Computed values

## Cr2AlB2 MAB phase
AM05 results
remark: doubtful: it includes the strain energy of another functional's geometry
formation energy: -0.53 eV/atom

## CdCl2 in R-3m, +2% biaxial strain in the (0001) plane, other dimensions held
PBE+D3(BJ) results
remark: without LO-TO splitting
highest zone-center phonon: 213 cm-1

## ordered In0.5Ga0.5Te in P3m1, #156
rev-vdW-DF2 results
remark: doubtful: the gap is so narrow that the bands may be crossed or inverted
theoretical band gap: 0.06 eV

## ordered In0.5Al1.5O3 in R3, #146, biaxially strained by +0.8% in the (0001) plane
HSE06@PBE results
theoretical smallest direct gap: 5.397 eV

## Pb4C3Ge in P3m1
DFT-LDA results
formation energy: 1.25 eV/atom

## YbMg2Sb2 in P-3m1, #164, biaxially strained by -0.75% in the (0001) plane
DFT (PBEsol) results
lattice constant a: 4.590 Å
lattice constant c: 7.444 Å
density: 5.688 g/cm³
mean distance to the nearest neighbour: 2.896 Å
shortest distance from Mg to its first shell of neighbours: 2.823 Å
longest distance from Mg to its first shell of neighbours: 2.922 Å
measured: unstrained YbMg2Sb2 (P-3m1): a = 4.65, c = 7.54 Å (diffraction)

## InGaAl5As7 in Cm, #8
DFT (PBE) results
theoretical band gap: 1.05 eV

## Ba2H6CoO6 in P21/c, +1.2% biaxial strain in the (010) plane
DFT (PBE) results
lattice constant a: 6.046 Å
lattice constant b: 6.434 Å
lattice constant c: 10.42 Å
density: 4.318 g/cm³
mean distance to the nearest neighbour: 1.275 Å
shortest distance from Co to its first shell of neighbours: 2.021 Å
measured: Ba2H6CoO6 (P21/c): a = 6.085 Å (298 K, diffraction, on the paper's own axes)

## CuBaF3 in Pm-3m
DFT (PBE) results
lowest optical phonon at the zone centre (negative if imaginary): -105.9 cm⁻¹

## Ti3N2O3 in Cm, #8
DFT (r2SCAN) results
lattice constant a: 9.705 Å
lattice constant b: 3.831 Å
lattice constant c: 9.844 Å
density: 3.986 g/cm³
mean distance to the nearest neighbour: 1.936 Å
β of the conventional cell: 90.51 °

## PbGeS2 in Pmc21, -0.5% uniaxial strain along [100]
optB88-vdW results
volume: 24.9 Å³/atom

## InGa3Te4 in P3m1, +2% uniaxial strain along [1-100]
HSE06@PBE results
theoretical smallest direct gap: 0.607 eV

## 1T-PtSe2
PBE+D3(BJ) results
remark: doubtful
Drude plasma energy (mean over directions): 2.937 eV
measured: plasma energy = 1.09 eV (in the basal plane, at 10 K, from infrared reflectivity, on a single crystal)

## ordered Mg0.4Hg0.6S0.8Se0.2 in R3m, #160
SevenNet-0 (machine-learned potential) results
volume: 26.2 Å³/atom

## ordered Hf0.4Zr0.6N in C2/m, #12
DFT (PBE) results
remark: doubtful: it includes the strain energy of another functional's geometry
formation energy: -1.92 eV/atom

## TaTi2N3 in R32
DFT (PBEsol) results
density of states within about 0.2 eV of the Fermi level: 0.741 states/eV per atom

## ordered MoS0.5SeTe0.5 in P3m1, #156, ε_biax = +1.5% in the (0001) plane, all other strains zero
PBE+D3(BJ) results
electron effective mass: 0.64 m_e

## Pt2Ni2GeSi3 in Pm, +0.8% biaxial strain in the (001) plane
DFT (PBE) results
density of states within about 0.2 eV of the Fermi level: 0.305 states/eV per atom

## Ag3Cu3Al2 in R-3m, -2.4% biaxial strain in the (0001) plane
DFT (PBEsol) results
lattice constant a: 4.200 Å
lattice constant c: 21.61 Å
density: 8.573 g/cm³
mean distance to the nearest neighbour: 2.542 Å
shortest distance from Cu to its first shell of neighbours: 2.498 Å
longest distance from Cu to its first shell of neighbours: 3.194 Å

## Ba3SnS5 in I4/mcm, #140, biaxially strained by +1% in the (001) plane
DFT (PBEsol) results
lattice constant a: 8.441 Å
lattice constant c: 14.24 Å
density: 4.523 g/cm³
mean distance to the nearest neighbour: 2.730 Å
shortest distance from Sn to its first shell of neighbours: 2.363 Å
longest distance from Sn to its first shell of neighbours: 2.363 Å

## ordered InTe0.25Se0.25S0.5, isolated sheet, -1% in-plane uniaxial strain perpendicular to the shortest lattice vector
DFT (r2SCAN) results
hole mass (harmonic mean over directions): 0.291 m_e
energy relative to the unstrained cell: 0.577 meV/atom
uniaxial stress, positive in tension: -0.507 N/m

## ordered In0.25Ga0.75Se0.5S0.5 in P3m1, #156
PBE+D3(BJ) results
lattice constant a: 3.754 Å
lattice constant c: 15.91 Å
density: 4.670 g/cm³
mean distance to the nearest neighbour: 2.462 Å
shortest distance from Se to its first shell of neighbours: 2.473 Å
longest distance from Se to its first shell of neighbours: 2.476 Å

## B2NSb in P-6m2, #187
r2SCAN+rVV10 results
formation energy: 1.61 eV/atom

## In2GaN3 in P-3m1, #164, biaxially strained by +1.5% in the (10-10) plane
DFT-LDA results
energy relative to the unstrained cell: 5.202 meV/atom
mean in-plane stress, positive in tension: 5.043 GPa

## ordered Zn0.75Hg0.25S0.5Se0.5 in Pmm2, #25
DFT (PBE) results
remark: doubtful
hole mass (harmonic mean over directions): 0.221 m_e

## ordered Pd2Ge0.5Si0.5 in P-6m2, #187
DFT (PBEsol) results
formation energy: -0.50 eV/atom

## ZrPCl in P3m1, #156, biaxially strained by +2.4% in the (0001) plane
PET-OMAD-S+D3(BJ) (machine-learned potential) results
volume: 22.3 Å³/atom

## wurtzite InSb in P63mc, #186, under an applied pressure of 0.5 GPa
PBE0 results
remark: doubtful: the run may have ended in a false, metastable or unconverged electronic or spin state
theoretical smallest direct gap: 0.595 eV
measured: InSb (sphalerite, F-43m) at ambient pressure: band gap = 0.18 eV (at Γ)

## YB6 in Pm-3m, #221
WC results
density of states within about 0.2 eV of the Fermi level: 0.121 states/eV per atom

## ordered In0.8Al0.2Sb in Cm, #8
DFT (PBE) results
density: 5.179 g/cm³
mean distance to the nearest neighbour: 2.802 Å
lattice constant a: 15.35 Å
lattice constant b: 4.632 Å
lattice constant c: 11.34 Å
β of the conventional cell: 119.5 °

## ordered Ta1.5Nb0.5O5 in Pmm2, #25
DFT (PBE) results
electron effective mass: 0.59 m_e

## Al4P3 in R-3m, #166
optB88-vdW results
theoretical band gap: 0.00 eV